Calculated properties

MnInBr$_{2}$F (P4/mmm, #123) was studied in DFT-HSE06, where its calculated electronic band gap equals 1.72 eV.
Within DFT-HSE06, Sc$_{3}$Zr$_{2}$TaN$_{6}$ (C2/m, #12) is found to have a calculated electronic band gap of 0.00 eV.
Na$_{4}$Al$_{3}$Ge$_{3}$O$_{12}$Cl (P$\bar{4}$3n, #218) was studied in DFT-HSE06, where its calculated electronic band gap equals 6.00 eV.
Cs3RbK4Cl8 (R-3m, rhombohedral) was studied in DFT-HSE06, where its calculated electronic band gap equals 6.32 eV.
Ca$_{4}$FeN$_{4}$ (Ibca, #73) was studied in DFT-HSE06, where its calculated electronic band gap equals 1.70 eV.
Within DFT-HSE06, TlPu$_{2}$F$_{8}$ (C2/m, #12) is found to have a calculated electronic band gap of 0.26 eV.
Within DFT-HSE06, K$_{2}$Be$_{3}$SiAs$_{4}$ (C222, #21) is found to have a calculated electronic band gap of 1.52 eV.
Within DFT-HSE06, KCu4MgV3O13 (P21/m) is found to have a calculated electronic band gap of 3.28 eV.
Within DFT-r2SCAN, K6PbO5 (I4mm) is found to have a calculated electronic band gap of 1.94 eV.
Cr6GaGe (Pm-3) was studied in DFT-r2SCAN, where its calculated electronic band gap equals 0.00 eV.
Within DFT-HSE06, Ag$_{2}$BeSiO$_{4}$ (Pca2$_{1}$, #29) is found to have a calculated electronic band gap of 2.32 eV.
Within DFT-HSE06, CeCuOSe (P4/nmm, #129) is found to have a calculated electronic band gap of 2.54 eV.
FrRbO$_{2}$ (C2/c, #15) was studied in DFT-HSE06, where its calculated electronic band gap equals 3.02 eV.
CaMn$_{2}$P$_{2}$ (I4/mmm, #139) was studied in DFT-HSE06, where its calculated electronic band gap equals 0.77 eV.
CsVO3 (Pbcm) was studied in DFT-HSE06, where its calculated electronic band gap equals 4.71 eV. Measurements on it find an optical gap of 3.37 eV (powder, indirect, Tauc plot).
Within DFT-r2SCAN, Hf$_{2}$ZrZn (P4/mmm, #123) is found to have a calculated electronic band gap of 0.00 eV.
Sr$_{3}$PbBr$_{6}$Cl$_{2}$ (C2/m, #12) was studied in DFT-HSE06, where its calculated electronic band gap equals 4.69 eV.
Within DFT-HSE06, Ba2SrSc2O6 (I4/mmm) is found to have a calculated electronic band gap of 4.03 eV.
Within DFT-HSE06, RaIn2Te4 (I422) is found to have a calculated electronic band gap of 1.58 eV.
RbKThCl$_{6}$ (P$\bar{3}$1c, #163) was studied in DFT-HSE06, where its calculated electronic band gap equals 6.74 eV.
Within DFT-HSE06, Na2YAcS4 (P2/m) is found to have a calculated electronic band gap of 3.35 eV.
Within DFT-HSE06, Na$_{3}$NbF$_{8}$ (C2/c, #15) is found to have a calculated electronic band gap of 6.25 eV.
Na6MnCl8 (Fm-3m) was studied in DFT-HSE06, where its calculated electronic band gap equals 5.44 eV.
LaAuZnAl2 (I-4m2) was studied in DFT-r2SCAN, where its calculated electronic band gap equals 0.00 eV.
Within DFT-HSE06, LaAlO3 (P-1) is found to have a calculated electronic band gap of 6.02 eV. As measured, LaAlO3 (R-3c) has a band gap of 5.6 eV (single crystal, optical measurement).
TiNbB2 (Amm2) was studied in DFT-r2SCAN, where its calculated electronic band gap equals 0.00 eV.
Gd3Al4AmO12 (Pm) was studied in DFT-HSE06, where its calculated electronic band gap equals 3.27 eV.
Within DFT-r2SCAN, NaNiUS$_{3}$ (Cmcm, #63) is found to have a calculated electronic band gap of 0.00 eV.
Y$_{3}$Cu$_{2}$Ag$_{4}$ (C2/m, #12) was studied in DFT-r2SCAN, where its calculated electronic band gap equals 0.00 eV.
Within GW (G0W0 from r2SCAN), yavapaiite-type BaGe(PO$_{4}$)$_{2}$ (C2/m, #12) is found to have a calculated electronic band gap of 7.99 eV.
La$_{2}$Ni$_{4}$BiAs$_{3}$ (P$\bar{4}$m2, #115) was studied in DFT-HSE06, where its calculated electronic band gap equals 0.00 eV.
Within DFT-r2SCAN, BaLu$_{2}$PdO$_{5}$ (P4/mbm, #127) is found to have a calculated electronic band gap of 2.32 eV.